y-Y$_{2}$Si$_{2}$O$_{7}$, at 300 K by r2SCAN => κ$_{lat}$ 7.4 W m-1 K-1, monoisotopic lattice thermal conductivity 7.4 W m-1 K-1, polycrystalline lattice thermal conductivity (100 nm grain size) 4.6 W m-1 K-1, lattice heat diffusivity 3.4 mm²/s, heat capacity at constant volume (C$_{v}$) 2.21 MJ/(m³ K), anharmonic phonon linewidth as a percentage of phonon frequency (weighted by heat capacity) 1.5 [experimental value: Y2Si2O7 (C2/m): thermal conductivity 6.3 W/(m K) (polycrystal, 295 K, steady-state thermoreflectance)]
BaZnB$_{2}$O$_{5}$ (C2, #5), at 300 K by r2SCAN => κ$_{lat}$ 3.0 W m-1 K-1, monoisotopic lattice thermal conductivity 3.0 W m-1 K-1, polycrystalline lattice thermal conductivity (100 nm grain size) 2.2 W m-1 K-1, lattice heat diffusivity 1.5 mm²/s, heat capacity at constant volume (C$_{v}$) 2.05 MJ/(m³ K), anharmonic phonon linewidth as a percentage of phonon frequency (weighted by heat capacity) 3.8